DFT results

| Compound | Space group | Case | measured | Theory | Remark | Result |
|---|---|---|---|---|---|---|
| Al4C2Si(11-20) | R-3m, No. 166 | 5.3 Å film | - | vdW-DF-cx | - | average DOS within approximately ±0.2 eV of the Fermi level 0.102 states/eV per atom |
| intermetallic La3Pt3In2Ga | Amm2, No. 38 | - | - | r²SCAN | - | average DOS within approximately ±0.4 eV of the Fermi level 0.624 states/eV per atom; alloy formation enthalpy from the P-62m parent compounds LaPtIn and LaPtGa 0.226 meV per atom |
| zinc tin nitride (ZnSnN2) | R3m, No. 160 | neutral Zn_{Sn} defect, 28-atom cell, from the pure elements | - | PET-OMat-S+D3(BJ) (machine-learned potential) | - | formation energy E_f 1.27 eV |
| indium aluminum gallium phosphide (In3AlGaP5) | Cm, No. 8 | - | - | PET-MAD-S 1.6 (machine-learned potential) | - | ΔHf -0.46 eV atom⁻¹ |
| In3AsP2 | Cmc21 | - | - | GGA-PBEsol | - | me* 0.03 m_0 |
| iron nickel phosphide (FeNiP) | P-62m, No. 189 | neutral Fe_{Ni} defect, 27-atom cell | - | GGA-PBEsol | - | mean radial displacement of the defect's first coordination shell (positive outward) -0.028 Å; displacement d_max of the most displaced host atom 0.039 Å |
| HfMoN2 | P-6m2 | (11-20) surface, 5.9 Å film | - | r²SCAN | - | average DOS within approximately ±0.2 eV of the Fermi level 0.805 states/eV per atom |
| orthorhombic SnSe | Pnma, No. 62 | - | SnSe (Fm-3m): volume 27.27 Å³/atom (diffraction) | r2SCAN+rVV10 | - | V/N 27.4 Å3/atom |
| indium aluminum oxide (In3AlO6) | R3, No. 146 | - | - | GGA-PBE | - | a-axis length 5.381 Å; unit-cell edge length c 14.23 Å |
| aluminum arsenide (AlAs) | - | (110) slab, about 12 Å thick | - | PBE0@PBE | - | electron affinity (EA) 3.77 eV |
| In(111) | Im-3m, No. 229 | 9.9 Å film | In (I4/mmm): mean surface energy 0.63 J/m² (generally measured just below melting point) | PET-OMAD-S (machine-learned potential) | - | specific surface energy 0.45 J/m² |
| hafnium titanium niobium nitride (HfTiNbN3) | C2, No. 5 | As_{N} defect (site 2 of 3), 1 in 15 | - | revPBE | - | average DOS within approximately ±0.4 eV of the Fermi level 0.381 states/eV per atom |
| tantalum niobium silicide (Ta2NbSi6) | C222, No. 21 | (001) face, 6.6 Å film | - | SevenNet-0 (machine-learned potential) | - | specific surface energy 1.65 J/m² |
| YAgPb | P-62m | (10-10) surface, 13.1 Å film | - | PET-OMat-S (machine-learned potential) | - | specific surface energy 0.98 J/m² |
| alpha-Al(111) | - | 13.8 Å film | Al (fcc, Fm-3m): mean surface energy 1.169 J/m² (polycrystal, ultrasonic measurement) | WC | doubtful: it includes the strain energy of another functional's geometry | specific surface energy 0.92 J/m² |
| Mg4S3Te | Pm, No. 6 | Bi_{Te} defect (site 2 of 2), 1 in 4 | - | r²SCAN | - | substitution energy E_sub 2.66 eV |